DFT results

formula	symmetry	functional	atomic volume [Å^3/atom]	experimental value
Sc₂S₃	Fddd	r²SCAN	21.4	-
Er2ZnGe3	Pnma	r²SCAN	20.2	-
La₄Ag₃Ga	P4/mmm	r²SCAN	27.5	-
RbHf₅Te₈	C2/m	r²SCAN	29.8	-
PdPt₈	I4/mmm	r²SCAN	15.3	-
HfZr₁₆Si₇	I422	r²SCAN	19.9	-
LuTa3O9	P21/m	HSEsol	11.3	-
Sr4Au3Zn	Pmm2	r²SCAN	29.9	-
Zr4GaP	P4/mcc	r2SCAN+rVV10	19.2	-
CaLa₂C	P-3m1	r²SCAN	31.8	-
Ti2AlGe3	Amm2	r²SCAN	15.8	-
PtBi₂	Pbca	r²SCAN	26.3	PtBi2 (Pa-3): volume 25.09 Å³/atom (diffraction)
Au₇Sn₂	R-3m	r²SCAN	21.3	-
Hg₇Zn₂₄GeSe₃₂	Cm	HSE06	24.7	-
LiNi2P2	I4/mmm	r²SCAN	12.7	volume 13.04 Å³/atom (diffraction)
Co₃ZnC	Pm-3m	r²SCAN	10.3	-
RbV₃O₈	P2₁/m	r²SCAN	13.8	-
Ca₈Y₇Bi₈ZrSe₃₂	C2/m	HSEsol	27.7	-
TaNi3	Pmmn	r2SCAN+rVV10	11.9	volume 12.34 Å³/atom (diffraction)
rock-salt ThSb	-	r²SCAN	32.4	volume 31.52 Å³/atom (diffraction)
CuMg₂₆Se₂₇	Fm-3m	r²SCAN	20.4	-
Ce₂PdGa₇	P4mm	r²SCAN	19.8	-
La₇YNb₂₄O₇₂	P1	r²SCAN	14.0	-
ScIn₇Si₈O₂₈	C2	r2SCANh	11.8	-
Sc₃Ni₂In₄	P-6	BEEF-vdW	19.9	-
Bi3RuO7	C2221	r2SCAN+rVV10	14.1	-
BeP2	C2/c	r²SCAN	15.8	-
Nb₅Pt₃	P6₃/mcm	r²SCAN	17.5	-
Bi₂GaO₅	Cc	HSE06	15.3	-
PaB₁₂	Fm-3m	r²SCAN	8.1	-
Ta₂Cr	I4/mmm	LDA	15.1	-
Zn₁₆MnHf₁₅O₄₈	R3	r²SCAN	11.6	-